Calculated properties

## InSe [R3m], +1.5% biaxial strain in the (0001) plane
PBE+D3(BJ) results
atomic volume: 29.5 Å^3/atom

## orthorhombic Mg2SnS3 [#71]
PBEsol results
lattice parameter a: 3.776 Å
b-axis length: 5.490 Å
c: 11.49 Å
mass density: 3.675 g/cm³
⟨dNN⟩: 2.614 Å

## hexagonal HfSiC2 [#186], (0001) biaxial strain, ε∥ = -2.25%, ε⊥ = 0
SCAN results
calculated band-gap energy: 1.07 eV

## MoO2, isolated sheet
PBEsol results
average in-plane Young's modulus of the sheet: 216.8 N/m

## V3Mn3Sn2 [Pm], at 5 GPa
LDA results
remark: doubtful
atomic volume: 13.3 Å^3/atom

## monoclinic ordered Ga0.5Al1.5O3 [#8]
LDA results
harmonic average of the effective mass of holes over crystal directions: 3.872 m₀

## orthorhombic WTiO4 [#31], +1% (001) biaxial strain
r2SCAN results
lattice parameter a: 2.884 Å
b-axis length: 9.645 Å
c: 4.718 Å
mass density: 7.484 g/cm³
⟨dNN⟩: 1.947 Å
shortest center-to-vertex distance in the Ti coordination polyhedron: 1.903 Å

## monoclinic HfTi2VO8 [#6], +2.4% strain along the [100] axis, no transverse cell relaxation
r²SCAN+D3(BJ)-ATM results
net magnetic moment μ: 0.08 μB/atom

## monoclinic ZrTa3WC5 [#8], +1.5% (010) biaxial strain
PBEsol results
longest C–X distance (X = first-shell neighbor): 2.332 Å
out-of-plane strain normal to (010): -0.921 %

## trigonal ScYAl2O6 [#164], +1.6% (11-20) biaxial strain
PBEsol results
atomic volume: 11.2 Å^3/atom

## tetragonal Mo2B [I4/mcm]
SCAN results
atomic volume: 12.1 Å^3/atom
experiment: volume = 12.15 Å³/atom (diffraction)

## CdI2, isolated sheet
PBE+D3(BJ) results
calculated minimum direct energy gap: 2.823 eV